Simulation summary

Calculations on tetragonal Mn₂FeCoP₄ [I4̄] with DFT-PBEsol yield an average volume per atom of 15.3 Å³ per atom.

Calculations on orthorhombic Mo₂NbSnS₈ [Amm2] (-1.6% uniaxial strain along [001]) with HSE06+D3(BJ) yield an average volume per atom of 18.2 Å³ per atom.

Calculations on MgBeZn4S6 [Cm] (-2% uniaxial strain along [100]) with PET-OMat-S (machine-learned potential) yield an average volume per atom of 19.4 Å³ per atom.

Calculations on hexagonal CaAu₅ [P6/mmm] with DFT-PBEsol yield an average volume per atom of 20.1 Å³ per atom.

Calculations on monoclinic C₂₀H₈Cl₄N₂ [P2₁/c] (at 3 GPa) with r2SCAN+D3(BJ) yield an average volume per atom of 10.1 Å³ per atom. Experimentally, C20H8Cl4N2 (P21/c) at ambient pressure has a volume of 11.88 Å³/atom (150 K, diffraction).

Calculations on triclinic nitrogen [P1̄] (at 1 GPa) with rev-vdW-DF2 yield an average volume per atom of 17.7 Å³ per atom.

With MACE-MPA-0 (machine-learned potential), we obtain for tetragonal La₂PdZnAs₂O₂ [P4̄m2] an average volume per atom of 18.4 Å³ per atom.

Calculations on tetragonal K₂AgBr₇ [I4/mmm] with DFT-HSE06 yield an average volume per atom of 36.8 Å³ per atom.

Calculations on Mo2N [I41/amd] (+2.4% uniaxial strain along [110]) with MS1 yield an average volume per atom of 12.0 Å³ per atom. Experiment gives unstrained Mo2N (I41/amd) a volume of 11.76 Å³/atom (diffraction).

Calculations on WMoRuNi [Pmm2] (-1.6% uniaxial strain along [010]) with AM05 yield an average volume per atom of 13.6 Å³ per atom.

With PET-OMat-S+D3(BJ) (machine-learned potential), we obtain for triclinic C₆H₈I₄Hg₂N₂ [P1̄] (at 2 GPa) an average volume per atom of 15.3 Å³ per atom.

Calculations on monoclinic Zr₂Se₃Te [C2/m] (+1.5% uniaxial strain along [010]) with HSE06+D3 yield an average volume per atom of 27.8 Å³ per atom.

With DFT-PBEsol, we obtain for tetragonal HfRhNiZn [I4̄m2] an average volume per atom of 14.3 Å³ per atom.

With DFT-r2SCAN, we obtain for cubic Sn₃CdS₄ [P4̄3m] an average volume per atom of 31.8 Å³ per atom.

With MACE-MPA-0 (machine-learned potential), we obtain for orthorhombic silver(III) oxide [Fdd2] (+1% biaxial strain in the (100) plane) an average volume per atom of 13.6 Å³ per atom. In experiments on unstrained Ag2O3 (Fdd2), the volume is 12.36 Å³/atom (diffraction).

With DFT-r2SCAN, we obtain for orthorhombic TaW₃Ni₂ [Cmmm] an average volume per atom of 14.4 Å³ per atom.